Computed values

PBEsol predicts that Al3Ga3WO12 (R3) (at 3 GPa) has a volumetric strain of -1.323 %.
GFN1-xTB (tight binding) predicts that NbWS3Se (P3m1) has a lowest zone-center optical phonon frequency (negative if imaginary) of 15.50 cm^-1.
PBE gives SiC (P63/mmc) a D(E) averaged from about 0.2 eV below to about 0.2 eV above EF of 0.120 states/eV per atom and a total energy with respect to the P63mc structure of 791.4 meV per atom.
MS2 predicts that LuFeCrO4 (R3m) has a D(E) averaged from about 0.2 eV below to about 0.2 eV above EF of 0.476 states/eV per atom, a spin polarization near the Fermi level of -50.42 % and a largest local spin magnetic moment μ_spin of 3.791 μ_B.
PBEsol predicts that cubic AlF3 (under biaxial strain of -2% in the (001) plane) has a ΔE vs. the undeformed cell of 11.66 meV per atom and a mean in-plane stress σ∥ (positive = tensile) of -7.670 GPa.
MACE-MPA-0 (machine-learned potential) predicts that SrMgCuSb2 (P3m1) has a formation energy of -0.47 eV atom⁻¹.
rev-vdW-DF2 gives HfZrO4 (I41/a) a calculated minimum direct energy gap of 4.338 eV.
SevenNet-0 (machine-learned potential) gives GeSi7C8 (P3m1) a formation energy of -0.19 eV atom⁻¹.
HSE06 predicts that ScAlN2 (C2/m) (-2% [001] uniaxial strain) has a calculated minimum direct energy gap of 2.787 eV.
In experiments on unstrained Si3N4 (phase not stated), the longitudinal speed of sound is 10607 m/s, or 10.607 km/s (ceramic), the transverse speed of sound is 6204 m/s, or 6.204 km/s (ceramic) and the Debye temperature is 1248 K. PET-OMat-S (machine-learned potential) predicts that Si3N4 (Fd-3m) (on the lattice of Ge3N4) has a vL (polycrystal) of 9.606 km s⁻¹, a S-wave velocity of the polycrystalline material of 6.588 km s⁻¹ and a Debye temperature from elastic constants of 983.8 K.
PBEsol predicts that InGaAlSb3 (Imm2) has a formation energy of -0.09 eV atom⁻¹.
rev-vdW-DF2 predicts that cubic perovskite BaMoO3 (Pm-3m) (+2% biaxial strain in the (110) plane) has a ΔE vs. the undeformed cell of 9.892 meV per atom and a mean in-plane stress σ∥ (positive = tensile) of 6.156 GPa.
Measurements on unstrained MgCl2 (R-3m) find a band gap of 9.2 eV. r²SCAN+D3(BJ) gives β-MgCl2 (under biaxial strain of +1% in the (0001) plane) a calculated minimum direct energy gap of 6.266 eV.
PBE gives Ni3In2Sb2 (Cm) (under biaxial strain of +1.5% in the (010) plane) a volume of 18.7 Å3/atom.
revPBE+D3(BJ) predicts that SnGeSSe3 (P3m1) (remark: doubtful: it relaxed to a cell whose proportions differ from the given one's by over 8%) has a formation energy of -0.38 eV atom⁻¹.
PBEsol predicts that GaAl2As3 (Imm2) (+3% biaxial strain in the (001) plane, other dimensions held) has a hole effective mass (harmonic mean over directions) of 0.138 m_e and a mean in-plane stress σ∥ (positive = tensile) of 4.257 GPa.
LDA gives PbZrTe3 (R3m) a formation energy of -0.65 eV atom⁻¹.
r²SCAN+rVV10 gives HgZnSe2 (C2/m) (remark: doubtful: it includes the strain energy of another functional's geometry) a total energy with respect to the P-3m1 structure of 55.29 meV per atom.
As measured, MgH2SO5 (C2/c) has a = 6.865, b = 7.668, c = 7.606 Å (single crystal, 113 K, single-crystal XRD, on the paper's own axes) and a density of 2.57 g/cm³. PBEsol gives kieserite (MgH2SO5) a cell parameter a of 6.680 Å, a lattice parameter b of 7.897 Å, a unit-cell parameter c of 7.532 Å, a calculated density of 2.570 g/cm³, a ⟨dNN⟩ of 1.385 Å and an interaxial angle β in the conventional cell of 115.8 deg.
MACE-MPA-0 (machine-learned potential) predicts that TlGaPAs (Ima2) has a Hill-averaged shear modulus GH of 20.21 GPa, a Young's modulus (Voigt–Reuss–Hill average) of 54.30 GPa, a highest zone-center phonon frequency of the computed cell of 287.9 cm^-1 and an energy relative to the Pmm2 ordering of -0.195 meV per atom.
HSE06 predicts that a sheet of WMoO6 (-1.5% in-plane biaxial strain) has a calculated band gap Eg of 1.07 eV.
PBEsol predicts that In3AlAs4 (R3m) (in the unit cell of In3AlP4) has a ⟨dNN⟩ of 2.477 Å and a mean As-site bond distance (CN = 4) of 2.503 Å.
SevenNet-0 (machine-learned potential) gives PbSi3C4 (R3m) a formation energy of 0.88 eV atom⁻¹.
PBEsol predicts that MoSi2C3 (P3m1) has a volume of 11.1 Å3/atom.
r²SCAN+rVV10 predicts that Sb4S3Te3 (C2/m) has a cell parameter a of 20.70 Å, a lattice parameter b of 4.088 Å, a unit-cell parameter c of 6.944 Å, a calculated density of 5.474 g/cm³, a ⟨dNN⟩ of 2.759 Å and an interaxial angle β in the conventional cell of 94.30 deg.
PBEsol gives a sheet of WMoSe3Te (in-plane uniaxial ε = +1.5%, ⊥ shortest lattice translation) (remark: doubtful) a valence band maximum below the vacuum level of 5.35 eV.
In the lab, unstrained SiO2 (P3121) shows a volume of 12.58 Å³/atom (diffraction). PBEsol gives SiO2 (Fddd) (-0.5% [100] uniaxial strain) a volume of 13.8 Å3/atom.
MACE-MPA-0 (machine-learned potential) predicts that FeZnTe2 (P-4m2) has a compression modulus of 47 GPa.
Experimentally, AlAs (F-43m) has a volume of 22.67 Å³/atom (diffraction). MS2 gives AlAs a volume of 23.0 Å3/atom.
PBE predicts that Ga4Al2P3As3 (P3m1) has a volume of 22.2 Å3/atom.
PBEsol gives HfCrFe2 (P4/mmm) (-1.2% [001] uniaxial strain) a D(E) averaged from about 0.2 eV below to about 0.2 eV above EF of 1.111 states/eV per atom, an average electron speed at the Fermi level of 2.064 10⁵ m/s, a ΔE vs. the undeformed cell of 1.509 meV per atom and a longitudinal stress in uniaxial tension (+) or compression (−) of -2.897 GPa.
r²SCAN gives Mn4Se3Te (Pmm2) (-3.6% [100] uniaxial strain) a largest local spin magnetic moment μ_spin of 4.270 μ_B.